{"compound": "NbSiC2", "space_group": "P3m1", "method": "r2SCAN", "volume [Å³/atom]": 12.3}
{"compound": "CuInS₂", "space_group": "P3m1", "method": "LDA", "volume [Å³/atom]": 18.3, "expt.": "CuInS2 (I-42d): volume = 21.22 Å³/atom (diffraction)"}
{"compound": "AlN", "system": "-1% equibiaxial strain in (0001)", "method": "PET-OMat-S (machine-learned potential)", "volume [Å³/atom]": 10.5, "expt.": "unstrained AlN (P63mc): volume = 10.43 Å³/atom (diffraction)"}
{"compound": "ZrTiN2", "space_group": "R-3m", "method": "r2SCAN", "volume [Å³/atom]": 10.8}
{"compound": "Mo", "space_group": "Im-3m", "system": "at 7.5 GPa", "method": "LDA", "volume [Å³/atom]": 14.8, "expt.": "Mo (Im-3m) at ambient pressure: volume = 15.59 Å³/atom (diffraction)"}
{"compound": "CsCl-type RuZr", "system": "-1.5% equibiaxial strain in (001)", "method": "WC", "volume [Å³/atom]": 16.7, "expt.": "unstrained RuZr (Pm-3m): volume = 17.21 Å³/atom (diffraction)"}
{"compound": "AlAs", "method": "PET-OMAD-S (machine-learned potential)", "volume [Å³/atom]": 22.9, "expt.": "volume = 22.67 Å³/atom (diffraction)"}
{"compound": "L11 PtAg", "space_group": "R-3m", "method": "PBEsol", "volume [Å³/atom]": 15.6}
{"compound": "sudburyite (PdSb)", "space_group": "P63/mmc", "system": "+2% biaxial strain in the (0001) plane", "method": "PBEsol", "volume [Å³/atom]": 20.6, "expt.": "unstrained PdSb (P63/mmc): volume = 20.10 Å³/atom (diffraction)"}
{"compound": "RhPtCuAl3", "space_group": "P4mm", "method": "PBEsol", "volume [Å³/atom]": 13.5}
{"compound": "AuCs", "space_group": "Pm3̄m", "system": "-3.6% axial strain in the [001] direction", "method": "MACE-MPA-0 (machine-learned potential)", "volume [Å³/atom]": 41.4, "expt.": "unstrained AuCs (Pm-3m): volume = 38.60 Å³/atom (293 K, diffraction)"}
{"compound": "cubic antiperovskite K₃IO", "method": "PET-OMat-S (machine-learned potential)", "volume [Å³/atom]": 31.1, "expt.": "volume = 29.49 Å³/atom (diffraction)"}